(100)-oriented Al4CuIr surface [I422, tetragonal], 12.1 Å thick | GGA-PBE | E_vac − E_F 4.2 eV
rhombohedral germanium selenide [R3m, rhombohedral], atomically thin sheet, 5-layer stack | optB88-vdW (remark: doubtful) | E_vac − E_F 5.3 eV; vs experimental value: GeSe (Pnma): work function 5.27 eV (photoemission)
HfS2TaTe2, atomically thin sheet | GGA-PBE | E_vac − E_F 4.6 eV
(001)-oriented C3Nb2Ta surface [I4/mmm, tetragonal], 13.4 Å thick | GGA-PBE | E_vac − E_F 3.5 eV
Pb2PF [R-3m], (11-20) surface, 6.2 Å film | GGA-PBE | E_vac − E_F 4.2 eV
tetragonal FeTe [P4/nmm], sheet, 3 layers | LDA | E_vac − E_F 4.5 eV; vs experimental value: FeTe (P4/nmm): work function 4.43 eV (film, 10 layers, (001) face, UPS)
SSeZr, neutral sulfur monovacancy (VS) (site 2 of 3) in a sheet, cell size N_atoms = 24 | GGA-PBE | E_vac − E_F 4.9 eV
FeI2 [P-3m1], sheet, 2 layers | rev-vdW-DF2 | E_vac − E_F 5.1 eV
(001)-oriented LaNiSi2 surface [Cmcm, orthorhombic], 4.1 Å thick | r²SCAN+rVV10 | E_vac − E_F 3.8 eV
YSc2N3 [Immm], (001) surface, 14.7 Å film | r²SCAN | E_vac − E_F 3.6 eV
S2Se2VW, atomically thin sheet | GGA-PBE (remark: doubtful) | E_vac − E_F 5.5 eV
AsClCuSc [R3m, rhombohedral], atomically thin sheet, 1-layer slab | LDA (remark: doubtful) | E_vac − E_F 3.9 eV